{"compound": "(111)-oriented CaF2-type CoSi2 surface", "system": "film thickness 9.2 Å", "method": "DFT (r2SCAN)", "work function [eV]": 5.32, "observed": "CoSi2 (Fm-3m): work function = 4.62 eV (polycrystal)"}
{"compound": "(11-20)-oriented YGa2 surface", "space_group": "P6/mmm", "system": "film thickness 12.7 Å", "method": "DFT-PBE", "work function [eV]": 4.27}
{"compound": "GeTe3S", "space_group": "Cm", "system": "two-dimensional structure, layer number N = 1", "method": "rev-vdW-DF2", "remark": "doubtful", "work function [eV]": 5.11}
{"compound": "In", "space_group": "Im-3m", "system": "(110) surface, 7.9 Å film", "method": "DFT (r2SCAN)", "work function [eV]": 4.06, "observed": "In (tetragonal, I4/mmm): work function = 4.12 eV"}
{"compound": "(001)-oriented B20 NiSi surface", "space_group": "P2_13", "system": "film thickness 4.5 Å", "method": "DFT-PBEsol", "work function [eV]": 4.82, "observed": "NiSi (Pnma): work function = 4.82 eV"}
{"compound": "(001)-oriented Ta3Ge2Si4 surface", "space_group": "C222", "system": "film thickness 6.6 Å", "method": "DFT-PBEsol", "work function [eV]": 4.29}
{"compound": "(11-20)-oriented V2CSi surface", "space_group": "R-3m", "system": "film thickness 4.3 Å", "method": "DFT-PBE", "work function [eV]": 3.99}
{"compound": "(111)-oriented Au surface", "space_group": "Im-3m", "system": "film thickness 4.8 Å", "method": "DFT-PBE", "work function [eV]": 5.56, "observed": "Au (Fm-3m): work function = 5.31 eV ((111) face)"}